DFT results

crystal & space group & system & theory & remark & result & experimental value \\
\hline
triclinic MgCdGe$_{2}$P$_{3}$As & P1, triclinic & - & B1WC & - & calculated band gap 1.90 eV & - \\
tetragonal Ag$_{4}$RhNi & I422, tetragonal & - & PET-OMat-S (machine-learned potential) & without LO-TO splitting & highest zone-center phonon 305 cm⁻¹ & - \\
tetragonal Ca$_{4}$CoCuAg$_{2}$N$_{2}$ & I4/mmm, tetragonal & - & vdW-DF-cx & - & density of states within about 0.2 eV of the Fermi level 0.504 states/eV per atom; spin polarisation near the Fermi level -21.72 %; largest spin moment on one atom 1.107 μB & - \\
Hf2TiMnAl3 & P6mm & -1% uniaxial strain along [11-20] & GGA-PBEsol & - & volume 16.2 Å³ per atom & - \\
chalcopyrite-type ZnGeP$_{2}$ & - & - & PBE0 & - & calculated band gap 2.62 eV & band gap 2.2 eV (chalcopyrite, 298 K) \\
rhombohedral In$_{3}$Al$_{2}$P$_{4}$Sb & R3m, rhombohedral & biaxial ε$_{∥}$ = +1.5%, (0001) plane & PET-OMAD-S (machine-learned potential) & - & volume 25.3 Å³ per atom & - \\
orthorhombic CaAu$_{2}$GeS$_{4}$ & I222, orthorhombic & - & GW (G0W0@HSE06) & - & calculated band gap 2.48 eV & - \\
delafossite CuInO$_{2}$ & R$\bar{3}$m, rhombohedral & - & GGA-PBEsol & - & bulk modulus 134 GPa & - \\
cubic CoRu$_{7}$ & Fm$\bar{3}$m, cubic & - & HSE & - & volume 12.9 Å³ per atom & - \\
monoclinic BiSCl & P2$_{1}$/m, monoclinic & - & vdW-DF-C09 & - & volume 27.5 Å³ per atom & BiSCl (Pnma): volume 25.79 Å³/atom (diffraction) \\
trigonal Sr$_{3}$SSe$_{2}$ & P$\bar{3}$m1, trigonal & - & GGA-PBEsol & - & lowest optical phonon at the zone centre (negative if imaginary) 80.42 cm⁻¹; mean electronic relative permittivity 5.241; mean linear thermal expansion coefficient at 300 K 13.99 10⁻⁶/K; thermal expansion coefficient across the c axis at 300 K 14.03 10⁻⁶/K; thermal expansion coefficient along the c axis at 300 K 13.91 10⁻⁶/K; mean Grüneisen parameter at 300 K 1.443 & - \\
cubic ordered LaSb$_{0.75}$As$_{0.25}$ & Pm$\bar{3}$m, cubic & - & GGA-PBEsol & - & calculated band gap 0.00 eV & - \\